Calculated properties

At the DFT-PBE level, PdGa5 (I4/mcm) shows a calculated density of 7.04 g/cm³, a formation energy ΔEcp relative to the most competing phases of -6 meV/atom, a cohesion energy of 3.05 eV/atom and a density of states at the Fermi level of 0.26 per eV per atom.
According to r2SCAN+rVV10, WSi4ON6 (P-6m2) has a G-modulus of 78 GPa and a Young's modulus of 193 GPa.
According to r2SCAN+rVV10, Cs3SnF5 (Cmc2_1) has a calculated bandgap of 3.9 eV.
According to DFT-r2SCAN, V2Mn4AlSi (P4/mmm) has an average volume per atom of 13 Å³ per atom.
According to DFT-r2SCAN, LaPt5Sb (R-3m) has a calculated bandgap of 0.0 eV.
According to DFT-r2SCAN, Ta3VRe2Al2 (C2) has a calculated density of 13.59 g/cm³, a formation energy ΔEcp relative to the most competing phases of 82 meV/atom, a cohesion energy of 6.69 eV/atom and a density of states at the Fermi level of 0.46 per eV per atom.
According to r2SCAN+D4, CdWCl6 (P-6m2) has an E_f of -1.0 eV/atom.
At the DFT-r2SCAN level, Ba5Te3F4 (P4/mmm) shows a net magnetization of 0.0 Bohr magnetons per atom.
According to a study of an altermagnet's splitting in HSE06 (with r2SCAN+rVV10's k-mesh correction), LiFeF4 (I4_1md) has a HSE06 mean altermagnetic band splitting of 0.060 eV.
According to r2SCAN+rVV10, HfTi2N3Cl3 (Pmmn) has an average volume per atom of 18 Å³ per atom.
According to DFT-r2SCAN, NbCoSn (F-43m) has an average volume per atom of 17 Å³ per atom. When NbCoSn (F-43m) is measured, the volume is 17.53 Å³/atom (diffraction).
According to DFT-r2SCAN, Ba4Hg5O8I2 (C2/m) has a calculated density of 6.85 g/cm³, a formation energy ΔEcp relative to the most competing phases of 46 meV/atom and a cohesion energy of 3.43 eV/atom.
At the DFT-HSE06 level, Cd3AsI3 (Amm2) shows a calculated bandgap of 1.6 eV.
At the DFT-r2SCAN level, InZrF6 (Fm-3m) shows a highest magnetic moment on any atom of 0.23 μ_B, a net magnetization of 0.00 T and an energetic preference for ferromagnetism over the lowest-lying alternative ordering of -23.9 meV per magnetic atom.
At the DFT-HSE06 level, copper(I) perrhenate (CuReO4) (I-4) shows a calculated bandgap of 2.7 eV.
At the r2SCAN+U level, CsCoMnO4 (R3) shows an E_f of -1.5 eV/atom.
According to DFT-HSE06, Rb2BaPuO6 (R-3) has a calculated bandgap of 2.5 eV.
At the DFT-r2SCAN level, LaRhGe2 (Cmcm) shows a calculated bandgap of 0.0 eV.
According to r2SCAN+U, γ-manganese(III) oxyhydroxide (P2_1/c) has an E_f of -1.7 eV/atom. In experiments on it, the formation enthalpy is -577 kJ/mol (monoclinic, 298 K).
At the DFT-r2SCAN level, Ag3Sb (I4/mmm) shows a calculated density of 9.55 g/cm³, a formation energy ΔEcp relative to the most competing phases of 47 meV/atom, a cohesion energy of 2.74 eV/atom and a density of states at the Fermi level of 0.24 per eV per atom. As measured, Ag3Sb (orthorhombic) has a density of 9.8 g/cm³.
At the DFT-r2SCAN level, δ1-molybdenum mononitride shows an average volume per atom of 10 Å³ per atom. In experiments on MoN (P63mc), the volume is 10.01 Å³/atom (diffraction).
According to r2SCAN+U, NaTiTaO5 (C2/c) has a net magnetization of 0.0 Bohr magnetons per atom.
According to DFT-PBE, CrZrOF5 (Cmcm) has an E_f of -3.0 eV/atom.
At the r2SCAN+rVV10 level, KAgTe (P4/nmm) shows an average volume per atom of 30 Å³ per atom.